Calculations on cubic Sr4Zr3PbO12 in Im-3m, cubic with GGA-PBEsol (remark: without LO-TO splitting) yield a top optical phonon of 809 cm-1.
Calculations on Ca2TlIO6 in R3 with AM05 (remark: without LO-TO splitting) yield a top optical phonon of 592 cm-1.
With DFT-LDA, we obtain for L12 Ni3Al (+2% uniaxial deformation along [001]) (remark: without LO-TO splitting) a top optical phonon of 354 cm-1.
With BEEF-vdW, we obtain for cubic SrCaAuBi in F-43m, cubic (remark: without LO-TO splitting) a top optical phonon of 135 cm-1.
Calculations on trigonal BaPbBO3Br in P3, trigonal (biaxially strained by -1.2% in the (0001) plane) with r2SCAN meta-GGA (remark: without LO-TO splitting) yield a top optical phonon of 1230 cm-1.
With SevenNet-l3i5 (machine-learned potential), we obtain for L21 CrCo2In (remark: without LO-TO splitting) a top optical phonon of 207 cm-1.
With GGA-PBEsol, we obtain for orthorhombic SnHfSi2O8 in Cmm2, orthorhombic (remark: without LO-TO splitting) a top optical phonon of 860 cm-1.
Calculations on monoclinic MgLi2SiSSe3 in Cm, monoclinic with r2SCAN meta-GGA (remark: without LO-TO splitting) yield a top optical phonon of 490 cm-1.
Calculations on RaTe in Fm-3m with GGA-PBEsol (remark: without LO-TO splitting) yield a top optical phonon of 82 cm-1.
Calculations on rhombohedral CuGePAs in R3m, rhombohedral with GGA-PBEsol (remark: without LO-TO splitting) yield a top optical phonon of 358 cm-1.
With GGA-PBEsol, we obtain for monoclinic CoInSi in P21/m, monoclinic (+3% (010) biaxial strain, out-of-plane dimension fixed) (remark: without LO-TO splitting) a top optical phonon of 381 cm-1.
With GGA-PBEsol, we obtain for hexagonal Ti3Ru2CoAl3 in P-62m, hexagonal (remark: without LO-TO splitting) a top optical phonon of 358 cm-1.
Calculations on tetragonal Ba3Ti2S6 in I4/mmm, tetragonal (biaxially strained by +1% in the (001) plane) with GGA-PBEsol (remark: without LO-TO splitting) yield a top optical phonon of 391 cm-1.
Calculations on TaTiSi in I4/mmm with r2SCAN meta-GGA (remark: without LO-TO splitting) yield a top optical phonon of 414 cm-1.
With GGA-PBEsol, we obtain for tetragonal Cs2HfBr5I in I4mm, tetragonal (uniaxial ε_[110] = +2%, ε⊥ = 0) (remark: without LO-TO splitting) a top optical phonon of 194 cm-1.
Calculations on orthorhombic PbCdSn2Se4 in Pmmm, orthorhombic (+3.38% [100]/[010] shear strain) with N12 (remark: without LO-TO splitting) yield a top optical phonon of 140 cm-1.
With r2SCAN meta-GGA, we obtain for rhombohedral ordered GaP0.4As0.4Sb0.2 in R3m, rhombohedral (remark: without LO-TO splitting) a top optical phonon of 371 cm-1.
With r2SCAN meta-GGA, we obtain for Cd4MnSe2Te3 in Imm2 (remark: not the ground state; without LO-TO splitting) a top optical phonon of 198 cm-1.
Measurements on unstrained CdF2 (Fm-3m) find a highest zone-centre phonon of 315 cm⁻¹ (300 K, Raman scattering). Calculations on cubic CdF2 (-1.5% uniaxial deformation along [111]) with r2SCAN meta-GGA (remark: without LO-TO splitting) yield a top optical phonon of 317 cm-1.
Calculations on TaNbFe in Imma with r2SCAN meta-GGA (remark: without LO-TO splitting) yield a top optical phonon of 345 cm-1.
With HSE06 hybrid DFT, we obtain for tetragonal MnAg2AuS4 in I-42m, tetragonal (biaxially strained by -0.5% in the (001) plane) (remark: without LO-TO splitting) a top optical phonon of 325 cm-1.
With r2SCAN meta-GGA, we obtain for In3Al2AsSb4 in R3m (remark: without LO-TO splitting) a top optical phonon of 349 cm-1.
Calculations on rhombohedral Ba2AuSi in R3m, rhombohedral with HSE06 hybrid DFT (remark: without LO-TO splitting) yield a top optical phonon of 218 cm-1.
As measured, AlN (F-43m) has a highest zone-centre phonon of 646 cm⁻¹ (film, infrared spectroscopic ellipsometry). Calculations on zincblende AlN with r2SCAN meta-GGA (remark: without LO-TO splitting) yield a top optical phonon of 667 cm-1.